Calculated properties

CaCrSiO4 (space group #22); r²SCAN+rVV10; density 3.73 g/cm³; cohesive energy 5.98 eV/atom
NiB6C (space group C2/m); the learned potential PET-OMATPES, at its own relaxed structure and not DFT's; volume in a learned potential, at its own relaxed structure 7.49 Å³ per atom; formation energy in a learned potential, at its own relaxed structures 0.015 eV per atom; energy above rivals in a learned potential, at its own relaxed structures 159 meV per atom
Rb2PdC2 (space group P-3m1); hybrid DFT (HSE06); computed band gap 2.4 eV [measured: optical gap 2.77 eV (at the absorption edge's inflection point, at an unstated temperature, by diffuse reflectance, on a powder)]
lithium orthoantimonate (Li3SbO4) (space group #15); DFT (r2SCAN); bulk modulus 97 GPa
MgInGaTe4 (space group #82); DFT (r2SCAN); volume 34 Å³ per atom
La3Pd4Si4 (space group Immm); DFT (r2SCAN); density 7.03 g/cm³; energy above competing phases 0 meV/atom; cohesive energy 5.25 eV/atom; states at Fermi level 0.68 per eV per atom
CsKPtAs2 (space group #63); DFT (r2SCAN); energy of formation -0.7 eV per atom
NbI3Br2 (space group C2/m); r²SCAN+D4; density 4.74 g/cm³; energy above competing phases 2 meV/atom
Pb2CoTaO6 (space group Imm2); r²SCAN+U; net moment 0.0 μB per atom
beta-BaZn2P2; HSEsol; computed least direct gap 0.78 eV; density 5.29 g/cm³; energy above competing phases 26 meV/atom
FrTlSnBr6 (space group #216); HSEsol; energy of formation -1.1 eV per atom
Ba3Re2O9 (space group #166); DFT (r2SCAN) (remark: the magnetic order is undecided); largest atomic moment 0.37 μB; magnetisation 0.12 T; size of the spin polarisation at Fermi level 65 %; lead of parallel spins over the best other order 0.0 meV per magnetic atom
MnCoAs (space group #189); r²SCAN+rVV10 (remark: the magnetic order is undecided); net moment 1.4 μB per atom
Cs2MgCdH6 (space group P-3m1); PBE0; volume 19 Å³ per atom
Ti2NbAs3 (space group #194); DFT (r2SCAN); density 6.46 g/cm³; cohesive energy 4.98 eV/atom; states at Fermi level 0.54 per eV per atom
MnFe2F6 (space group #136); r²SCAN+U; energy of formation -2.7 eV per atom
ullmannite-type BiIrTe; DFT (r2SCAN); volume 24 Å³ per atom
EuOCl (space group R-3m); r²SCAN+rVV10; volume 20 Å³ per atom [measured: EuOCl (P4/nmm): volume 17.54 Å³/atom (diffraction)]
RbCr2H6F (space group #36); DFT (r2SCAN); largest atomic moment 2.11 μB; magnetisation 0.00 T; lead of parallel spins over the best other order -278.8 meV per magnetic atom
CsLa3O5 (space group #160); DFT (r2SCAN); energy of formation -3.2 eV per atom
NaSc2Ti2O4 (space group #164); DFT (r2SCAN); volume 12 Å³ per atom
Mg3TeSe2 (space group #44); HSEsol; energy of formation -1.3 eV per atom
Ag2CoF5 (space group #15); DFT (r2SCAN); density 5.72 g/cm³; energy above competing phases -5 meV/atom; cohesive energy 3.57 eV/atom
Sr2Mn2BiAs3 (space group #6); DFT (r2SCAN); energy of formation -0.9 eV per atom